Simulation summary

ScInAuAl (Pmmm, orthorhombic) was studied in DFT-HSE06, where its incompressibility equals 94 GPa. Ir2RhZn (Pmm2, orthorhombic) was studied in DFT (LDA), where its density of states within about 0.2 eV of the Fermi energy equals 0.892 states/eV per atom and its average vF equals 3.359 10⁵ m/s. ZrPtAg (I4mm, tetragonal) was studied in DFT-r2SCAN, where its softest optical mode frequency at q = 0 (negative if unstable) equals 111.7 cm⁻¹. In2Si2O7 (C2/m, monoclinic) (+2% strain along [001], no Poisson relaxation) was studied in DFT-PBEsol (remark: without LO-TO splitting), where its top zone-centre optical mode equals 1103 cm⁻¹. Experiment gives unstrained In2Si2O7 (C2/m) a highest zone-centre phonon of 1175 cm⁻¹ (infrared spectroscopy). Within DFT-HSE06, MoAg3 (Pmmm, orthorhombic) is found to have a calculated bandgap of 0.00 eV. LiRhF4 (Cmmm) was studied in SG4, where its calculated minimum direct energy gap equals 1.324 eV. CdZn5Se6 (R3m, rhombohedral) was studied in DFT-r2SCAN, where its softest optical mode frequency at q = 0 (negative if unstable) equals 27.82 cm⁻¹, its directionally averaged lattice thermal conductivity κL at 300 K equals 7.688 W/(m K), its lattice thermal conductivity κ⊥ (normal to c) at 300 K equals 8.741 W/(m K), its lattice thermal conductivity κL along c at 300 K equals 5.582 W/(m K) and its lattice thermal conductivity (κxx + κyy + κzz)/3 at 300 K with one isotope per element equals 7.982 W/(m K). Experimentally, CdZn5Se6 (alloy, F-43m) has a thermal conductivity of 3.946 W/(m K) (295 K, photopyroelectric diffusivity and effusivity). IrCu3 (P-6m2, hexagonal) was studied in vdW-DF-C09, where its density of states within about 0.2 eV of the Fermi energy equals 0.625 states/eV per atom.